{"formula": "baddeleyite-type titanium(IV) oxide(001) surface", "sg": "P21/c", "case": "7.5 Å slab", "xc": "r2SCAN meta-GGA", "⟨dNN⟩ [angstrom]": 1.833, "slab thickness between the outermost nuclei [angstrom]": 6.822, "smallest interatomic separation [angstrom]": 1.788}
{"formula": "elemental potassium (K)", "sg": "Im-3m", "case": "(111) surface plane, 13.6 Å slab", "xc": "RPBE", "calculated bandgap energy [eV]": 0.00, "measured": "bulk K (Im-3m): band gap 0 eV (a metal, no gap)"}
{"formula": "HgZnS2", "sg": "R3m", "case": "(11-20) surface, 7.9 Å film", "xc": "LAK", "remark": "doubtful: it includes the strain energy of another functional's geometry", "surface energy σ [J/m^2]": 0.31}
{"formula": "MoWReS6", "sg": "Cm", "xc": "r²SCAN+rVV10", "remark": "doubtful", "mean density of states in a window of roughly ±0.4 eV centred on EF [states/eV per atom]": 0.407}
{"formula": "P-aurous bromide", "case": "two-dimensional (2D) nanosheet, 1-layer-thick film", "xc": "r²SCAN+D3(BJ)", "electron affinity [eV]": 3.21}
{"formula": "ordered Cd0.5Zn0.5Te0.25Se0.75", "sg": "R3m", "xc": "Stillinger-Weber (force field)", "elastic tensor component C44 [GPa]": 24.30, "highest phonon frequency at q = 0 for the cell used in the calculation [cm^-1]": 311.0, "Voigt-Reuss-Hill Poisson ratio ν_VRH": 0.293, "polycrystalline longitudinal sound velocity [km/s]": 4.152, "isotropic aggregate VS [km/s]": 2.246, "Debye temperature (elastic) [K]": 250.3}
{"formula": "ordered Hf0.5Zr0.5SiO4", "sg": "I-4m2", "case": "Al at the Si position (site 1 of 2), substituted fraction x = 1/6", "xc": "DFT (PBE)", "unit-cell parameter a [angstrom]": 6.660, "lattice parameter c [angstrom]": 6.071, "doped-site bond distance d_avg, averaged over the 4 nearest neighbours [angstrom]": 1.743, "relative change in volume per atom [%]": 1.223}
{"formula": "InGaO3", "sg": "R-3", "case": "(0001) surface, 18.8 Å film", "xc": "MACE-MPA-0+D3(BJ) (machine-learned potential)", "surface energy σ [J/m^2]": 1.55}
{"formula": "Sc3InN4", "sg": "Pmmm", "case": "neutral In vacancy, 32-atom cell, from the pure elements", "xc": "MACE-MPA-0+D3(BJ) (machine-learned potential)", "formation energy E_f [eV]": 3.64}
{"formula": "In4TeSeS2", "sg": "Pm", "case": "sheet, 1 layer", "xc": "HSE06@PBE", "remark": "doubtful", "ionization energy [eV]": 6.01}
{"formula": "Bi3SbS2Te4(010) surface", "sg": "Cm", "case": "4.2 Å slab", "xc": "BLYP", "electron affinity [eV]": 3.14}
{"formula": "trigonal elemental selenium", "xc": "r²SCAN+rVV10", "calculated widest DOS gap near the Fermi level EF [eV]": 0.618, "calculated gap between the highest occupied and lowest unoccupied levels [eV]": 0.618, "measured": "band gap 1.74 eV (hexagonal, 300 K, direct)"}